Crystal, Space group, System, observed, Method, Remark, Result
RuC2, "Pmmn, no. 59", -, -, DFT (PBEsol), -, formation energy 0.51 eV per atom
GaIn3TeSeS2, "Pm, no. 6", "superlattice, 2/2 stacking", -, DFT (PBEsol), -, hole mass (harmonic mean over directions) 0.648 m_e
MnFeIr4Co2, Pmmm, 1 + 1 superlattice, -, vdW-DF-C09, -, density of states within about 0.4 eV of the Fermi level 1.220 states/eV per atom; spin polarisation near the Fermi level 21.83 %; largest spin moment on one atom 2.255 μB
Cd2Mg2SSe3, "Cm, no. 8", -, -, PET-OMAD-S (machine-learned potential), -, shear modulus (Hill average) 13.98 GPa; Young's modulus (Hill average) 38.37 GPa; Poisson's ratio (Hill average) 0.372; longitudinal speed of sound in a polycrystal 3.998 km/s; transverse speed of sound in a polycrystal 1.805 km/s; elastic Debye temperature 203.9 K
InScN2, "Cmmm, no. 65", "superlattice, 1/1 stacking", -, DFT (r2SCAN), -, mean electron effective mass 0.32 electron masses
Ir3Co3Ti2, "R-3m, no. 166", "superlattice, 2/2 stacking", -, DFT (r2SCAN), -, formation energy -0.46 eV per atom
Cr2MoTaC2, "Pm, no. 6", -, -, r2SCAN+rVV10, -, formation energy -0.15 eV per atom
YSe2, Immm, -, -, DFT (PBEsol), -, volume 23.6 Å³ per atom
SrRhNiBiSb, P4/nmm, 1 + 1 superlattice, -, DFT (r2SCAN), -, density of states within about 0.4 eV of the Fermi level 0.620 states/eV per atom
Zr2TiHfS2Se6, "Pm, no. 6", "superlattice, 1/1 stacking", -, rev-vdW-DF2, -, median energy of the optical transitions 2.017 eV
Zr2Ta2Pt4SiGe3, P1, 2 + 2 superlattice, -, DFT (PBEsol), -, computed band gap 0.00 eV
SnPt5, "Cmmm, no. 65", -, -, hybrid DFT (HSE06), doubtful: it includes the strain energy of another functional's geometry, formation energy -0.34 eV per atom
Ba6SnGeO2, Pmma, 2 + 2 superlattice, -, DFT (r2SCAN), -, formation energy -1.57 eV per atom
TiZrHf2C2Si2, "P1, no. 1", "superlattice, 2/2 stacking", -, DFT (r2SCAN), -, density 8.066 g/cm³; mean distance to the nearest neighbour 2.247 Å; lattice constant a 4.915 Å; lattice constant b 6.594 Å; lattice constant c 7.406 Å; mean distance from Ti to its 2 nearest neighbours 2.169 Å
VAu2, Immm, -, -, DFT-LDA, -, density of states within about 0.4 eV of the Fermi level 1.133 states/eV per atom; spin polarisation near the Fermi level 52.25 %; largest spin moment on one atom 1.301 μB
AlAu, "P21/m, no. 11", -, "AlAu (phase not stated): formation enthalpy -18.5 kcal/mol, or -0.401 eV/atom (298 K)", SCAN, doubtful: it includes the strain energy of another functional's geometry, formation energy -0.63 eV per atom
Ni2AuCuCo, "Pmn21, no. 31", "superlattice, 2/2 stacking", -, EAM (force field), -, shear modulus (Hill average) 42.33 GPa; Young's modulus (Hill average) 114.3 GPa; Poisson's ratio (Hill average) 0.351; longitudinal speed of sound in a polycrystal 3.963 km/s; transverse speed of sound in a polycrystal 1.901 km/s; elastic Debye temperature 275.0 K
Zn2Rb2AsP, "P-6m2, no. 187", "superlattice, 1/1 stacking", -, DFT-LDA, -, volume 25.4 Å³ per atom
Ag2TiHf, "P21/m, no. 11", "superlattice, 4/4 stacking", -, r2SCAN-L, doubtful: it includes the strain energy of another functional's geometry, formation energy -0.03 eV per atom
CuSF, "C2/m, no. 12", -, -, rVV10, -, computed band gap 0.00 eV
ZrTiTe2, P-6m2, 2 + 2 superlattice, -, PET-MAD-S 1.6 (machine-learned potential), -, formation energy -0.89 eV per atom
BiIn2NiPd, "P3m1, no. 156", -, -, DFT (PBEsol), -, volume 20.2 Å³ per atom
CsHTe, "P21/m, no. 11", -, -, DFT (r2SCAN), doubtful, mean electron effective mass 0.69 electron masses
BaS3, "Aea2, no. 41", -, "BaS3 (P-421m): band gap 2.51 eV (nanostructure, diffuse reflectance)", HSEsol, -, computed band gap 2.12 eV